Simulation summary

Within r2SCAN, AgAcPH (space group P4/nmm) (remark: without LO-TO splitting) is found to have a top zone-centre optical mode of 916 cm-1.

Ba2AgCu (space group #160) (-3% biaxial strain in the (11-20) plane) was studied in PBEsol (remark: without LO-TO splitting), where its top zone-centre optical mode equals 163 cm-1.

K2NiF4-type Sr2MnO4 (+2.4% biaxial strain in the (100) plane) was studied in SevenNet-l3i5 (machine-learned potential) (remark: not the ground state; without LO-TO splitting), where its top zone-centre optical mode equals 490 cm-1.

Pd2Fe7 (space group P-31m) (on the lattice of Co2Fe7) was studied in PBEsol (remark: doubtful: the cells may be in different spin or electronic states, so their differences needn't come from the stated change; without LO-TO splitting), where its top zone-centre optical mode equals 379 cm-1.

Hf2MoAg (space group #123) was studied in HSE06 (remark: without LO-TO splitting), where its top zone-centre optical mode equals 209 cm-1.

Within PBEsol, GaAl2BP4 (space group #156) (remark: without LO-TO splitting) is found to have a top zone-centre optical mode of 692 cm-1.

Fe5Pt (space group #65) was studied in PBEsol (remark: without LO-TO splitting), where its top zone-centre optical mode equals 303 cm-1.

Within r2SCAN, BeCd4Se3Te2 (space group #44) (on the lattice of BeZn4Se3Te2) (remark: without LO-TO splitting) is found to have a top zone-centre optical mode of 519 cm-1.

Within PBEsol, Cs2TlInCl4 (space group #10) (on the lattice of Cs2TlInBr4) (remark: without LO-TO splitting) is found to have a top zone-centre optical mode of 122 cm-1.

InGaTe3 (space group Cmc21) (+3% uniaxial strain along [100]) was studied in HSE06+D3(BJ) (remark: without LO-TO splitting), where its top zone-centre optical mode equals 243 cm-1.

Within PET-OMAD-S (machine-learned potential), Ti2ZnGe3 (space group #38) (+2% biaxial strain in the (100) plane) (remark: without LO-TO splitting) is found to have a top zone-centre optical mode of 301 cm-1.

Within SevenNet-l3i5+D3(BJ) (machine-learned potential), H2As2ZrO6 (space group #164) (on the lattice of H2P2ZrO6) (remark: without LO-TO splitting) is found to have a top zone-centre optical mode of 2241 cm-1.

Within PET-OMat-S (machine-learned potential), Cu3AsS4 (space group P-43m) (+2% uniaxial strain along [110]) (remark: without LO-TO splitting) is found to have a top zone-centre optical mode of 310 cm-1.

FePd3Al4 (space group #123) was studied in r2SCAN (remark: without LO-TO splitting), where its top zone-centre optical mode equals 412 cm-1.

Within PBEsol, ZrPdGa (space group #187) (remark: without LO-TO splitting) is found to have a top zone-centre optical mode of 225 cm-1.

beta-cristobalite silica (space group #122) was studied in r2SCAN (remark: without LO-TO splitting), where its top zone-centre optical mode equals 1138 cm-1. Measurements on SiO2 (rutile (stishovite), P42/mnm) find a highest zone-centre phonon of 967 cm⁻¹ (Raman scattering).

MgTlO6I (space group #149) (at 16 GPa) was studied in MACE-MPA-0 (machine-learned potential) (remark: without LO-TO splitting), where its top zone-centre optical mode equals 716 cm-1.

Within SevenNet-l3i5 (machine-learned potential), L12 CrPd3 (space group #221) (remark: not the ground state; without LO-TO splitting) is found to have a top zone-centre optical mode of 210 cm-1.

Within r2SCAN, Rb2LiAlF6 (space group P-3m1) (-2% biaxial strain in the (11-20) plane) (remark: without LO-TO splitting) is found to have a top zone-centre optical mode of 738 cm-1.

CdAs2O6 (space group P-31m) was studied in r2SCAN (remark: without LO-TO splitting), where its top zone-centre optical mode equals 757 cm-1.

Within r2SCAN, BeMg4SSe4 (space group #160) (remark: without LO-TO splitting) is found to have a top zone-centre optical mode of 528 cm-1.

Cd2Zn3S2Se3 (space group #44) was studied in r2SCAN (remark: without LO-TO splitting), where its top zone-centre optical mode equals 301 cm-1.

Within rev-vdW-DF2, SrZrPd2 (space group P4/mmm) (-1.5% biaxial strain in the (001) plane) (remark: without LO-TO splitting) is found to have a top zone-centre optical mode of 179 cm-1.

BaLaPd2Ga2 (space group #164) was studied in HSE06 (remark: without LO-TO splitting), where its top zone-centre optical mode equals 162 cm-1.